First-principles data

## Ba3GaN3 (space group P63/m), temperature: 300
Boltzmann equation in PET-MAD, on a structure that the potential relaxed and DFT didn't results
mean lattice thermal conductivity at 300 K by the Boltzmann equation in a learned potential: 2.14 W/(m K)
lattice thermal conductivity in its best direction at 300 K by the Boltzmann equation in a learned potential: 3.13 W/(m K)
lattice thermal conductivity in its worst direction at 300 K by the Boltzmann equation in a learned potential: 1.64 W/(m K)
ratio of the best direction's lattice thermal conductivity to the worst's at 300 K by the Boltzmann equation in a learned potential: 1.90
mean lattice thermal conductivity with one isotope of each element at 300 K by the Boltzmann equation in a learned potential: 2.15 W/(m K)
mean width of the phonons, as a share of their frequency, at 300 K by the Boltzmann equation in a learned potential: 3.5 %

## CaZnNI (space group Cmcm), temperature: 300
Boltzmann equation in PET-MAD, on a structure that the potential relaxed and DFT didn't results
mean lattice thermal conductivity at 300 K by the Boltzmann equation in a learned potential: 6.72 W/(m K)
lattice thermal conductivity in its best direction at 300 K by the Boltzmann equation in a learned potential: 11.65 W/(m K)
lattice thermal conductivity in its worst direction at 300 K by the Boltzmann equation in a learned potential: 2.46 W/(m K)
ratio of the best direction's lattice thermal conductivity to the worst's at 300 K by the Boltzmann equation in a learned potential: 4.73
mean lattice thermal conductivity with one isotope of each element at 300 K by the Boltzmann equation in a learned potential: 7.00 W/(m K)
mean width of the phonons, as a share of their frequency, at 300 K by the Boltzmann equation in a learned potential: 1.4 %

## cesium lithium antimonide CsLi2Sb (space group #59), temperature: 300
Boltzmann equation in PET-MAD, on a structure that the potential relaxed and DFT didn't results
mean lattice thermal conductivity at 300 K by the Boltzmann equation in a learned potential: 1.16 W/(m K)
lattice thermal conductivity in its best direction at 300 K by the Boltzmann equation in a learned potential: 1.86 W/(m K)
lattice thermal conductivity in its worst direction at 300 K by the Boltzmann equation in a learned potential: 0.48 W/(m K)
ratio of the best direction's lattice thermal conductivity to the worst's at 300 K by the Boltzmann equation in a learned potential: 3.88
mean lattice thermal conductivity with one isotope of each element at 300 K by the Boltzmann equation in a learned potential: 1.18 W/(m K)
mean width of the phonons, as a share of their frequency, at 300 K by the Boltzmann equation in a learned potential: 4.0 %

## M'-type lutetium tantalate, temperature: 300
Boltzmann equation in PET-MAD, on a structure that the potential relaxed and DFT didn't results
mean lattice thermal conductivity at 300 K by the Boltzmann equation in a learned potential: 5.56 W/(m K)
lattice thermal conductivity in its best direction at 300 K by the Boltzmann equation in a learned potential: 7.14 W/(m K)
lattice thermal conductivity in its worst direction at 300 K by the Boltzmann equation in a learned potential: 3.34 W/(m K)
ratio of the best direction's lattice thermal conductivity to the worst's at 300 K by the Boltzmann equation in a learned potential: 2.14
mean lattice thermal conductivity with one isotope of each element at 300 K by the Boltzmann equation in a learned potential: 5.57 W/(m K)
mean width of the phonons, as a share of their frequency, at 300 K by the Boltzmann equation in a learned potential: 2.2 %

## CsK2Li3Sb2 (space group R-3m), temperature: 300
Boltzmann equation in PET-MAD, on a structure that the potential relaxed and DFT didn't results
mean lattice thermal conductivity at 300 K by the Boltzmann equation in a learned potential: 1.05 W/(m K)
lattice thermal conductivity in its best direction at 300 K by the Boltzmann equation in a learned potential: 1.18 W/(m K)
lattice thermal conductivity in its worst direction at 300 K by the Boltzmann equation in a learned potential: 0.80 W/(m K)
ratio of the best direction's lattice thermal conductivity to the worst's at 300 K by the Boltzmann equation in a learned potential: 1.48
mean lattice thermal conductivity with one isotope of each element at 300 K by the Boltzmann equation in a learned potential: 1.10 W/(m K)
mean width of the phonons, as a share of their frequency, at 300 K by the Boltzmann equation in a learned potential: 3.5 %

## rubidium barium cadmium antimonide Rb2BaCdSb2 (space group #26), temperature: 300
Boltzmann equation in PET-MAD, on a structure that the potential relaxed and DFT didn't results
mean lattice thermal conductivity at 300 K by the Boltzmann equation in a learned potential: 0.46 W/(m K)
lattice thermal conductivity in its best direction at 300 K by the Boltzmann equation in a learned potential: 0.61 W/(m K)
lattice thermal conductivity in its worst direction at 300 K by the Boltzmann equation in a learned potential: 0.35 W/(m K)
ratio of the best direction's lattice thermal conductivity to the worst's at 300 K by the Boltzmann equation in a learned potential: 1.74
mean lattice thermal conductivity with one isotope of each element at 300 K by the Boltzmann equation in a learned potential: 0.46 W/(m K)
mean width of the phonons, as a share of their frequency, at 300 K by the Boltzmann equation in a learned potential: 5.1 %

## lanthanum lutetium selenide LaLuSe3 (space group #62), temperature: 300
Boltzmann equation in PET-MAD, on a structure that the potential relaxed and DFT didn't results
mean lattice thermal conductivity at 300 K by the Boltzmann equation in a learned potential: 1.61 W/(m K)
lattice thermal conductivity in its best direction at 300 K by the Boltzmann equation in a learned potential: 1.85 W/(m K)
lattice thermal conductivity in its worst direction at 300 K by the Boltzmann equation in a learned potential: 1.44 W/(m K)
ratio of the best direction's lattice thermal conductivity to the worst's at 300 K by the Boltzmann equation in a learned potential: 1.28
mean lattice thermal conductivity with one isotope of each element at 300 K by the Boltzmann equation in a learned potential: 1.63 W/(m K)
mean width of the phonons, as a share of their frequency, at 300 K by the Boltzmann equation in a learned potential: 1.7 %

## ScF3 (space group Pm-3m), temperature: 300
Boltzmann equation in PET-OMat (on a structure that the potential relaxed and DFT didn't) results
mean lattice thermal conductivity at 300 K by the Boltzmann equation in a learned potential: 4.90 W/(m K)
lattice thermal conductivity in its best direction at 300 K by the Boltzmann equation in a learned potential: 4.90 W/(m K)
lattice thermal conductivity in its worst direction at 300 K by the Boltzmann equation in a learned potential: 4.90 W/(m K)
ratio of the best direction's lattice thermal conductivity to the worst's at 300 K by the Boltzmann equation in a learned potential: 1.00
mean lattice thermal conductivity with one isotope of each element at 300 K by the Boltzmann equation in a learned potential: 4.90 W/(m K)
mean width of the phonons, as a share of their frequency, at 300 K by the Boltzmann equation in a learned potential: 7.5 %
lab value: thermal conductivity 9.6 W/(m K) (single crystal, 300 K, absolute steady-state axial heat flow)

## CuAu-ordered copper indium sulfide (space group #115), temperature: 300
Boltzmann equation in PET-MAD, on a structure that the potential relaxed and DFT didn't results
mean lattice thermal conductivity at 300 K by the Boltzmann equation in a learned potential: 7.85 W/(m K)
lattice thermal conductivity in its best direction at 300 K by the Boltzmann equation in a learned potential: 8.39 W/(m K)
lattice thermal conductivity in its worst direction at 300 K by the Boltzmann equation in a learned potential: 6.77 W/(m K)
ratio of the best direction's lattice thermal conductivity to the worst's at 300 K by the Boltzmann equation in a learned potential: 1.24
mean lattice thermal conductivity with one isotope of each element at 300 K by the Boltzmann equation in a learned potential: 7.89 W/(m K)
mean width of the phonons, as a share of their frequency, at 300 K by the Boltzmann equation in a learned potential: 2.1 %
lab value: CuInS2 (chalcopyrite, I-42d): thermal conductivity 3.7 W/(m K)

## cesium palladium telluride CsPdTe2 (space group #64), temperature: 300
Boltzmann equation in PET-MAD, on a structure that the potential relaxed and DFT didn't results
mean lattice thermal conductivity at 300 K by the Boltzmann equation in a learned potential: 0.23 W/(m K)
lattice thermal conductivity in its best direction at 300 K by the Boltzmann equation in a learned potential: 0.28 W/(m K)
lattice thermal conductivity in its worst direction at 300 K by the Boltzmann equation in a learned potential: 0.17 W/(m K)
ratio of the best direction's lattice thermal conductivity to the worst's at 300 K by the Boltzmann equation in a learned potential: 1.62
mean lattice thermal conductivity with one isotope of each element at 300 K by the Boltzmann equation in a learned potential: 0.23 W/(m K)
mean width of the phonons, as a share of their frequency, at 300 K by the Boltzmann equation in a learned potential: 6.2 %

## CuInTe2 (copper indium telluride) (space group #122), temperature: 300
Boltzmann equation in PET-MAD, on a structure that the potential relaxed and DFT didn't results
mean lattice thermal conductivity at 300 K by the Boltzmann equation in a learned potential: 8.60 W/(m K)
lattice thermal conductivity in its best direction at 300 K by the Boltzmann equation in a learned potential: 8.73 W/(m K)
lattice thermal conductivity in its worst direction at 300 K by the Boltzmann equation in a learned potential: 8.34 W/(m K)
ratio of the best direction's lattice thermal conductivity to the worst's at 300 K by the Boltzmann equation in a learned potential: 1.05
mean lattice thermal conductivity with one isotope of each element at 300 K by the Boltzmann equation in a learned potential: 8.72 W/(m K)
mean width of the phonons, as a share of their frequency, at 300 K by the Boltzmann equation in a learned potential: 1.4 %
lab value: thermal conductivity 4.9 W/(m K) (chalcopyrite, 300 K)

## Mg2ZnSb2 (space group P-4m2), temperature: 300, grain: 50
Boltzmann equation in PET-MAD, on a structure that the potential relaxed and DFT didn't results
mean lattice thermal conductivity at 300 K by the Boltzmann equation in a learned potential: 2.88 W/(m K)
lattice thermal conductivity in its best direction at 300 K by the Boltzmann equation in a learned potential: 3.12 W/(m K)
lattice thermal conductivity in its worst direction at 300 K by the Boltzmann equation in a learned potential: 2.41 W/(m K)
ratio of the best direction's lattice thermal conductivity to the worst's at 300 K by the Boltzmann equation in a learned potential: 1.30
mean lattice thermal conductivity with one isotope of each element at 300 K by the Boltzmann equation in a learned potential: 2.92 W/(m K)
mean width of the phonons, as a share of their frequency, at 300 K by the Boltzmann equation in a learned potential: 2.8 %

## barium palladium fluoride BaPdF4 (space group #140), temperature: 300
Boltzmann equation in PET-MAD, on a structure that the potential relaxed and DFT didn't results
mean lattice thermal conductivity at 300 K by the Boltzmann equation in a learned potential: 2.09 W/(m K)
lattice thermal conductivity in its best direction at 300 K by the Boltzmann equation in a learned potential: 2.45 W/(m K)
lattice thermal conductivity in its worst direction at 300 K by the Boltzmann equation in a learned potential: 1.90 W/(m K)
ratio of the best direction's lattice thermal conductivity to the worst's at 300 K by the Boltzmann equation in a learned potential: 1.29
mean lattice thermal conductivity with one isotope of each element at 300 K by the Boltzmann equation in a learned potential: 2.09 W/(m K)
mean width of the phonons, as a share of their frequency, at 300 K by the Boltzmann equation in a learned potential: 5.7 %

## potassium sodium telluride KNaTe (space group #62), temperature: 300
Boltzmann equation in PET-MAD, on a structure that the potential relaxed and DFT didn't results
mean lattice thermal conductivity at 300 K by the Boltzmann equation in a learned potential: 1.24 W/(m K)
lattice thermal conductivity in its best direction at 300 K by the Boltzmann equation in a learned potential: 1.43 W/(m K)
lattice thermal conductivity in its worst direction at 300 K by the Boltzmann equation in a learned potential: 1.13 W/(m K)
ratio of the best direction's lattice thermal conductivity to the worst's at 300 K by the Boltzmann equation in a learned potential: 1.27
mean lattice thermal conductivity with one isotope of each element at 300 K by the Boltzmann equation in a learned potential: 1.25 W/(m K)
mean width of the phonons, as a share of their frequency, at 300 K by the Boltzmann equation in a learned potential: 3.0 %

## BiAsS3 (space group P212121), temperature: 300
Boltzmann equation in PET-MAD, on a structure that the potential relaxed and DFT didn't results
mean lattice thermal conductivity at 300 K by the Boltzmann equation in a learned potential: 0.76 W/(m K)
lattice thermal conductivity in its best direction at 300 K by the Boltzmann equation in a learned potential: 0.89 W/(m K)
lattice thermal conductivity in its worst direction at 300 K by the Boltzmann equation in a learned potential: 0.65 W/(m K)
ratio of the best direction's lattice thermal conductivity to the worst's at 300 K by the Boltzmann equation in a learned potential: 1.38
mean lattice thermal conductivity with one isotope of each element at 300 K by the Boltzmann equation in a learned potential: 0.76 W/(m K)
mean width of the phonons, as a share of their frequency, at 300 K by the Boltzmann equation in a learned potential: 4.2 %

## CrVO4-type InPO4 (space group Cmcm), temperature: 300
Boltzmann equation in PET-MAD (on a structure that the potential relaxed and DFT didn't) results
mean lattice thermal conductivity at 300 K by the Boltzmann equation in a learned potential: 8.20 W/(m K)
lattice thermal conductivity in its best direction at 300 K by the Boltzmann equation in a learned potential: 11.10 W/(m K)
lattice thermal conductivity in its worst direction at 300 K by the Boltzmann equation in a learned potential: 6.40 W/(m K)
ratio of the best direction's lattice thermal conductivity to the worst's at 300 K by the Boltzmann equation in a learned potential: 1.74
mean lattice thermal conductivity with one isotope of each element at 300 K by the Boltzmann equation in a learned potential: 8.30 W/(m K)
mean width of the phonons, as a share of their frequency, at 300 K by the Boltzmann equation in a learned potential: 1.9 %